Calculated properties

crystal, case, functional, remark, result, lab value
cubic perovskite NiTlF3, biaxially strained by -2% in the (110) plane, Hartree-Fock, doubtful: the result may have an error that comes from the set-up or the analysis, largest spin moment on one atom 1.913 μB, -
α-nickel molybdate, "+2.4% biaxial strain in (001), no Poisson relaxation", DFT (PBEsol), -, "largest spin moment on one atom 1.540 μB; energy relative to the unstrained cell 12.87 meV/atom; mean in-plane stress, positive in tension 6.738 GPa", "unstrained NiMoO4 (C2/m): ordered moment = 1.45 μB (for Ni, 1.5 K, neutron powder diffraction)"